Crystal  Space group  Case  Method  Remark  Result  measured
ScCdInC2  P-4m2  -  PBE  -  lattice constant a 3.922 Å; lattice constant c 5.637 Å; density 5.672 g/cm³; mean distance to the nearest neighbour 2.407 Å; mean distance from Cd to its 10 nearest neighbours 2.657 Å  -
MoSeTe  -  isolated sheet, bilayer, one layer rotated by 180°, Te directly above Mo  HSE06  -  computed smallest direct gap 1.196 eV  -
copper scandium gallium oxide Cu2ScGaO4  No. 164  periodic 1/1 multilayer  SevenNet-l3i5 (machine-learned potential)  -  volume 12 Å³ per atom  -
BST50  No. 123  periodic 2/2 multilayer  B3LYP  -  computed band gap 3.5 eV  Ba0.5Sr0.5TiO3 (alloy, Pm-3m): optical gap = 3.96 eV (film)
InGaAlAs3  Pc  2 + 2 superlattice  revPBE  doubtful: it includes the strain energy of another functional's geometry  formation energy -0.3 eV per atom  -
PbHgSTe  No. 156  -  B3PW91  -  computed band gap 0.9 eV  -
Ruddlesden–Popper Li2SrNb2O7  No. 139  -  PBE  -  volume 12 Å³ per atom  volume = 11.76 Å³/atom (diffraction)
Al2SbAs  No. 26  periodic 1/1 multilayer  PBE  -  computed band gap 0.9 eV  -
Cd2MgZnSeTe3  No. 25  periodic 2/2 multilayer  GLLB-SC  -  hole mass (harmonic mean over directions) 0.318 m_e  -
lanthanum cobalt nickel germanide LaCoNiGe2  No. 123  periodic 2/2 multilayer  PET-OMat-S (machine-learned potential)  -  volume 17 Å³ per atom  -
hafnium zirconium niobium nitride HfZrNbN3  No. 156  -  r2SCAN  -  volume 11 Å³ per atom  -
magnesium copper tin antimonide Mg2Cu2SnSb  No. 31  periodic 2/2 multilayer  r2SCAN  -  density 5.882 g/cm³; mean distance to the nearest neighbour 2.659 Å; lattice constant a 4.347 Å; lattice constant b 8.756 Å; lattice constant c 6.174 Å; mean distance from Sn to its 4 nearest neighbours 2.681 Å  -
Bi2Te2S  -  isolated sheet, double layer, interlayer rotation 180°, Te–Te eclipsed across the interface  r2SCAN+D3(BJ)  -  ionization potential 5.5 eV  -
MoGeSi  No. 63  -  PET-OMat-S (machine-learned potential)  -  volume 14 Å³ per atom  -
Bi2Te2Se  -  isolated sheet  rSCAN  doubtful: it includes the strain energy of another functional's geometry  formation energy -0.3 eV per atom  -
cesium cadmium lead bromide Cs2CdPbBr6  No. 123  periodic 1/1 multilayer  PBEsol+D3  -  formation energy -1.8 eV per atom  -
silver niobate  No. 167  -  AM05  doubtful: it includes the strain energy of another functional's geometry  formation energy -1.9 eV per atom  -
Ga3SbPAs  No. 6  periodic 2/2 multilayer  PBEsol  -  formation energy -0.2 eV per atom  -
scandium indium nitride Sc2InN3  No. 71  -  TPSS  -  computed band gap 1.2 eV  -
TiFeSn intermetallic  No. 216  -  PET-OMat-S (machine-learned potential)  -  formation energy -0.1 eV per atom  -
TaSSe  -  isolated sheet, bilayer, 0° twist, Se atop Ta  r2SCAN  doubtful  work function 5.9 eV  -
ZrSnS3Te  No. 3  periodic 2/2 multilayer  PBE  -  formation energy -0.7 eV per atom  -
calcite-type manganese carbonate  -  -  r2SCAN  not the ground state  computed band gap 2.8 eV  -
scandium gallium nitride Sc2GaN3  No. 71  -  PBEsol  doubtful: it includes the strain energy of another functional's geometry  formation energy -1.4 eV per atom  -
LaLuGeI2  -  isolated sheet, bilayer, one layer rotated by 180°, I directly above Ge  PBE+D3(BJ)  -  binding energy of the two layers 0.251 J/m²  -
In2Ga2SbAs3  No. 160  -  revPBE  doubtful: it includes the strain energy of another functional's geometry  formation energy -0.2 eV per atom  -
cesium lanthanum zirconium oxide CsLaZr2O6  No. 38  -  PBE  -  formation energy -3.1 eV per atom  -
ZrTiSe4  P-3m1  -  PBE+D3(BJ)  -  density 5.631 g/cm³; mean distance to the nearest neighbour 2.616 Å; lattice constant a 3.615 Å; lattice constant c 11.85 Å; mean distance from Se to its 3 nearest neighbours 2.616 Å  -
niobium disulfide  -  isolated sheet, double layer, interlayer rotation 180°, S–S eclipsed across the interface  r2SCAN  -  work function 6.2 eV  -
lanthanum silver oxide LaAgO2  No. 166  -  PBEsol  -  volume 19 Å³ per atom  -
HfSSe  -  sheet, two layers, turned 180°, S over S  PBE0@PBE  -  computed band gap 2.1 eV  -
chalcopyrite magnesium germanium arsenide  -  -  PBE  -  hole mass (harmonic mean over directions) 0.122 m_e  -